DFT results

MACE-MPA-0 (machine-learned potential) gives calcium cyanamide (CaCN2) in No. 12 an atomic volume of 15.1 Å³ per atom. In the lab, CaCN2 (R-3m) shows a volume of 14.54 Å³/atom (diffraction).

DFT (PBE) predicts that HfNbO12Pb4Ti2 in No. 38 (remark: doubtful) has a DOS within ~0.4 eV of E_F of 0.195 states/eV per atom.

DFT (PBEsol) predicts that the (11-20) surface of WMoC in P3m1 (4.6 Å film) has a γ_surf of 3.50 J/m².

PBE+D3(BJ) gives a 2D slab of SSeSn in No. 186 (4-layer-thick film) a computed E_g of 0.45 eV. When SSeSn (alloy, P-3m1) is measured, the band gap is 1.59 eV (nanostructure, diffuse reflectance).

BLYP predicts that a neutral Al vacancy in YAl2 in Fd-3m (24-atom cell, Al-rich) (remark: doubtful: it includes the strain energy of another functional's geometry) has a formation energy of 1.63 eV.

DFT (PBEsol) predicts that the In2PSb(11-20) surface in No. 160 (slab thickness = 8.8 Å) has a mean nearest-neighbor separation of 2.600 Å, a distance between the top and bottom atomic planes of the slab of 7.679 Å and a shortest nearest-neighbor distance of 2.523 Å.

r2SCAN meta-GGA predicts that the half-Heusler AuScSn(110) surface (slab thickness = 11.5 Å) has a mean nearest-neighbor separation of 2.756 Å, a distance between the top and bottom atomic planes of the slab of 9.659 Å and a shortest nearest-neighbor distance of 2.660 Å.

MS2 predicts that the CdMgSSe(11-20) surface in No. 156 (slab thickness = 6.2 Å) has a CBM depth below vacuum of 3.44 eV.

BLYP predicts that the β-tin nitride(0001) surface (slab thickness = 8.6 Å) has a CBM depth below vacuum of 5.49 eV.

DFT (PBE) gives the CCdSiTe(11-20) surface in No. 156 (slab thickness = 7.7 Å) (remark: doubtful: it includes the strain energy of another functional's geometry) a γ_surf of 0.31 J/m².

PET-MAD-S 1.6 (machine-learned potential) gives CSi3 in No. 12 an atomic volume of 15.5 Å³ per atom.

SevenNet-l3i5 (machine-learned potential) predicts that GeHfO8Ti2 in No. 119 has an atomic volume of 11.8 Å³ per atom.

MACE-MPA-0 (machine-learned potential) gives CoFeLi2O4 in No. 12 a softest optical mode frequency at q = 0 (negative if unstable) of 149.2 cm⁻¹.

DFT (PBE) predicts that P substituting for S (site 4 of 4) in MgCd2S2Se in P3m1 (6.25% P) (remark: doubtful: the moment doesn't fit the electron count, so bands are partly filled on this k-mesh) has a cell spin magnetic moment of 0.788 μB and a maximum site-projected spin moment of 0.251 μB.

DFT-LDA gives As3B2Cs2O16PZn2 in No. 1 a mean interatomic distance between arsenic and its 4 nearest neighbouring atoms of 1.702 Å.

rigid-ion Morse (force field) predicts that Mg2ZnO3 in P-3m1 has an atomic volume of 9.4 Å³ per atom.

r2SCAN meta-GGA gives Li substituting for Ga in FeGa in Pm-3m (1 in 16) a DOS within ~0.4 eV of E_F of 0.777 states/eV per atom, a spin polarisation near the Fermi level of -63.70 %, a cell spin magnetic moment of 36.89 μB and a maximum site-projected spin moment of 2.645 μB.

DFT (PBE) predicts that SrCaCu2Sb2 in P-3m1 has a unit cell dimension a of 4.512 Å and a unit-cell parameter c of 8.558 Å.

DFT (PBEsol) gives the (11-20) surface of VSe in P63/mmc (7.3 Å film) (remark: not the ground state) a WF of 4.38 eV.

PBE+D3(BJ) gives the As(Se) defect (site 1 of 2) in Ga2SSe in No. 156 (sublattice concentration 1/8) (remark: doubtful: the moment doesn't fit the electron count, so bands are partly filled on this k-mesh) a cell spin magnetic moment of 0.555 μB and a maximum site-projected spin moment of 0.044 μB.

r2SCAN meta-GGA predicts that the C3NbTa2(001) surface in No. 71 (slab thickness = 14.1 Å) has a WF of 4.03 eV.

MACE-MPA-0 (machine-learned potential) gives a neutral O interstitial in IrRhPt6 in P-6m2 (24-atom cell, from the pure elements) a formation energy of 1.12 eV.

HSE06 hybrid DFT predicts that Sn substituting for Bi in a sheet of BiSbSTe2 (1 in 4) (remark: doubtful) has a cell spin magnetic moment of 0.500 μB and a maximum site-projected spin moment of 0.094 μB.

DFT (PBEsol) gives YScAl3N5 in Cm a ρ of 4.553 g/cm^3, a mean nearest-neighbor separation of 2.018 Å, a unit cell dimension a of 9.480 Å, a cell parameter along the b axis of 4.441 Å, a unit-cell parameter c of 6.685 Å and a conventional-cell β of 132.4 degrees.

PET-OMAD-S (machine-learned potential) predicts that AlAs3In3P in No. 6 has a G_VRH of 28.14 GPa, a Hill-averaged Young's modulus of 72.93 GPa, a mixing energy relative to In4PAs3 and Al4PAs3 in the Pmm2 structure of 6.058 meV per atom, a polycrystalline Poisson's ratio ν (Hill average) of 0.296, a Vickers hardness H_V from an empirical formula of 4.249 GPa and a polycrystalline longitudinal sound velocity of 4.408 km/s.

PET-MAD-S 1.6 (machine-learned potential) predicts that the (110) surface of beta-Zn2V2O7 in C2/m (5.0 Å film) has a γ_surf of 0.46 J/m².

DFT (PBE) predicts that a neutral Ge-on-Si antisite (site 2 of 2) in GeSi2N4 in P21/m (28-atom cell, from the pure elements) has a formation energy of 2.57 eV.

DFT (PBEsol) gives a neutral Pb vacancy (site 2 of 3) in Pb5S3Se2 in C2/m (30-atom cell) a computed largest eigenvalue gap in the neighborhood of the Fermi level of 0.433 eV and a computed occupied-unoccupied gap of 0.000 eV.

DFT (PBE) gives the InN4Sc3(010) surface in No. 12 (slab thickness = 6.5 Å) a mean nearest-neighbor separation of 2.089 Å, a distance between the top and bottom atomic planes of the slab of 4.826 Å and a shortest nearest-neighbor distance of 2.040 Å.

r2SCAN meta-GGA gives the Mo2Ti(010) surface in No. 69 (slab thickness = 6.9 Å) (remark: doubtful: it includes the strain energy of another functional's geometry) a γ_surf of 2.69 J/m².

DFT (PBEsol) gives the Mg(Zn)^0 defect (site 2 of 2) in Cd3MgO8Zn4 in No. 156 (calculated in a cell of 32 atoms) an average outward displacement of the defect's nearest neighbors of -0.005 Å and a largest displacement of a host atom of 0.014 Å.

DFT (PBE) gives the H(i)^0 defect in CuAu-ordered AsGa2P (pure-element reservoirs, 32-atom supercell) a formation energy of 1.75 eV.